compound, space group, system, functional, remark, result, experiment
cubic Hg3BeTe4 (mercury beryllium telluride), No. 215, -, "AMSET without the carriers' screening of phonons (r2SCAN's bands fitted to HSE06's, with spin-orbit coupling)", -, "AMSET hole drift mobility at T = 600 K 21 cm²/(V s); (S²σ)_max for hole doping (AMSET, T = 600 K) 13.2 μW/(cm K²); Seebeck coefficient calculated with AMSET at 600 K and a hole concentration of 10¹⁹ cm⁻³ 391 uV/K; maximum p-type thermoelectric figure of merit at 600 K (assumed κL) 0.56; AMSET hole mobility along the second-best axis at 600 K 21 cm²/(V s); inverse hole lifetime due to polar phonons in the impurity-free crystal at 600 K 126.8 per ps", -
orthorhombic Bi2GeO5, No. 36, -, r2SCAN, -, V/N 14.7 A^3/atom, volume 14.46 Å³/atom (diffraction)
rhombohedral Sc3GaS6 (scandium gallium sulfide), No. 146, -, r2SCAN's bands fitted to HSE06's (with spin-orbit coupling), -, "energy gap Eg of the band structure used, at the HSE06+SOC level 2.11 eV", -
orthorhombic LiRhTiO4 (lithium rhodium titanium oxide), No. 74, -, HSE06, -, calculated minimum direct band gap 2.81 eV; calculated SOC-corrected band gap 2.80 eV; density 5.00 g cm⁻³; E_compound − E_competing phases -30 meV atom⁻¹, "LiRhTiO4 (spinel, Fd-3m): density 4.94 g/cm³ (X-ray)"
half-Heusler LiBeAs, -, -, r2SCANh, -, high-frequency dielectric constant 7.83; frequency of the lowest Γ-point optical mode 385 1/cm; highest zone-centre vibrational frequency including the LO shift 464 1/cm, -
MgAl2O4 spinel, No. 227, -, r2SCAN, without LO-TO splitting, highest-frequency Γ mode without LO–TO splitting 772 1/cm, "highest zone-centre phonon 782 cm⁻¹ (cubic spinel, single crystal, Raman spectroscopy)"
orthorhombic CuAlSeS, No. 24, -, r2SCAN with spin-orbit coupling, -, r2SCAN spin splitting at the valence band maximum 0.000 meV; linear spin-splitting coefficient at the valence band maximum (r2SCAN) 0.07 eV Å; r2SCAN Rashba fraction of the VBM spin texture 0.00 %; proportion of spin along one axis at the top of the valence band (r2SCAN meta-GGA) 47 %; overall uniaxial spin fraction at the valence band maximum in r²SCAN 47 %, -
Nd2RuAl3, P63/mmc, (11-20) surface, r2SCAN+rVV10, -, work function 3.52 eV, -
cubic Mg2SiO4, No. 227, -, "r2SCAN+U, harmonic", -, "lowest optical phonon frequency at Γ from r2SCAN+U (negative if imaginary) 209 1/cm; max. phonon frequency at q = 0 (r2SCAN+U, without NAC) 833 1/cm; r2SCAN+U frequency of the lowest cell-doubling zone-boundary phonon (imaginary modes listed as negative) 188 1/cm; wavenumber of the largest imaginary mode at the r²SCAN+U level (written as negative, 0 if absent) 0 1/cm; maximum phonon frequency (r2SCAN+U) 976 1/cm; r²SCAN+U mean phonon frequency ⟨ω⟩ 481 1/cm", highest zone-centre phonon 834 cm⁻¹ (Raman)
trigonal Li3PdH2 (lithium palladium hydride), No. 164, -, r2SCAN, -, ρph(300 K) along the best-conducting direction (r2SCAN) 4.35 μΩ·cm, -
tetragonal intermetallic TiWAu, No. 129, -, r2SCAN, -, magnetic moment 0.00 μ_B/atom, -
monoclinic KSbP2S6, No. 4, -, "a photodiode's simulation (drift-diffusion, with HSE06's gap and AMSET on r2SCAN's bands)", -, photodiode f_3dB 0.37 GHz; η × f_3dB 0.37 GHz; photocurrent density at saturation 31.2 A/cm²; QE (λ = 355 nm) 100 %, -
hexagonal intermetallic SrPdAu4(11-20) surface, No. 187, -, r2SCAN, -, γ_surf 0.98 J/m^2, -
monoclinic Er2Mo2C3 (erbium molybdenum carbide), No. 12, -, "r2SCAN, from the optical spectrum", -, plasma frequency of the Drude term 3.06 eV, -
monoclinic intermetallic Pd4Cu3, No. 12, -, r2SCAN, -, "r.m.s. velocity on the Fermi surface 3.34 10⁵ m/s; plasma frequency ωp along a 3.76 eV; ωp (E ∥ b) 4.33 eV; ħω_p,c 3.90 eV", -
cubic La3S4 (lanthanum sulfide), No. 220, -, isotropic Eliashberg theory in PBEsol, -, superconducting transition temperature from isotropic Eliashberg theory 13.1 K, superconducting temperature 8.25 K (by two different methods)